| formula | space group | case | experimental value | method | remark | computed Eg [eV] |
|---|---|---|---|---|---|---|
| LaYSeS | R3m | - | - | LDA (VWN) | - | 0.00 |
| Ge2TeSe4S2 | C2 | -2% uniaxial strain along [010] | - | LAK | doubtful: so small a gap may close between the k-points | 0.07 |
| LaHSe2 | P21/m | - | - | HSE06 hybrid DFT | - | 2.91 |
| Ti4RuAlN2 | P-6m2 | - | - | r2SCAN meta-GGA | - | 0.00 |
| Cd2Al2S2Se3 | P-3m1 | - | - | HSEsol | - | 1.48 |
| RuAlCl6 | R-3m | uniaxially strained by +2% along [0001] | - | r2SCAN+rVV10 | not the ground state; doubtful: the run may have ended in a false, metastable or unconverged electronic or spin state | 0.00 |
| HfRhCuZn | I-4m2 | - | - | r2SCAN meta-GGA | - | 0.00 |
| VMoIrAu | Pmmm | at the lattice parameters of VMoIrRh | - | WC | - | 0.00 |
| IrSb3 | Im-3 | -1.6% biaxial strain in the (111) plane | - | sX-LDA | doubtful: the gap is so narrow that the bands may be crossed or inverted | 0.03 |
| NiCu2Sn4 | C2/m | +2% uniaxial strain along [001], other dimensions held | - | r2SCAN+rVV10 | - | 0.00 |
| alpha-cristobalite silicon dioxide | - | uniaxially strained by +2% along [001] | unstrained SiO2 (phase not stated): band gap 8.6 eV | HSEsol | - | 7.36 |
| CdSrBiAsO6 | R3 | - | - | HISS+SOC | - | 3.51 |
| YAl2CNO | R-3m | - | - | evGW@r2SCAN | - | 1.19 |
| wolframite-type magnesium molybdate | P2/c | pressure: 2 GPa | MgMoO4 (C2/m): optical gap 4.97 eV (the energy at which the edge's Urbach tails converge, from 100 to 500 K, by optical absorption, on a single crystal) | HSE06 hybrid DFT | - | 4.10 |
| Ag2MnGeS4 | I-4 | - | - | r2SCAN+rVV10 | - | 1.54 |
| YbRu2P2 | I4/mmm | - | - | BEEF-vdW | 4f levels left out | 0.00 |
| MoPd3 | Pmm2 | - | - | vdW-DF-cx | - | 0.00 |
| MgHfN2 | R-3m | at the lattice parameters of MgTiN2 | - | r2SCANh | - | 1.74 |
| Mg4ZnGa | I422 | - | - | HSE06 hybrid DFT | - | 0.00 |
| CsK2ScP2O8 | P-3m1 | uniaxially strained by -1.2% along [11-20] | - | HSEsol | - | 6.32 |
| HfSSe | P3m1 | - | - | PBEsol0 | - | 1.69 |
| MnSnN2 | I-42d | at the lattice parameters of ZnSnN2 | - | r2SCAN meta-GGA | - | 0.00 |
| Rb2ZnO2 | I4/mmm | - | - | DFT-LDA | - | 1.84 |
| CaAuC2 | Amm2 | at the lattice parameters of CaNiC2 | - | HSE06 hybrid DFT | - | 0.00 |
| GdCoSi3 | Fmm2 | - | - | r2SCAN meta-GGA | - | 0.00 |
| Ni4GeSi | P4/mmm | - | - | MS-PBEl | - | 0.00 |
| bixbyite indium sesquioxide | Ia-3 | biaxial ε∥ = -1.2%, (001) plane | unstrained In2O3 (Ia-3): optical gap 3.7 eV (roughly, the onset of strong absorption, above a weak onset, at an unstated temperature) | HSE12s | - | 2.97 |
| ordered Al0.5Ga1.5Te3 | P1 | - | - | DFT (PBEsol) | - | 0.63 |
| thallium(I) hexafluorophosphate | R-3 | at the lattice parameters of TlAsF6 | - | HSE06 hybrid DFT | doubtful | 7.57 |
| MnSiAl | P42/mmc | - | - | r2SCAN meta-GGA | - | 0.00 |
| LaPdCuZn | R3m | - | - | r2SCAN+D3(BJ)-ATM+SOC | - | 0.00 |
| Ti3Pt2Si | P4/mmm | at the lattice parameters of Ti3Pt2Ga | - | HSE06 hybrid DFT | - | 0.00 |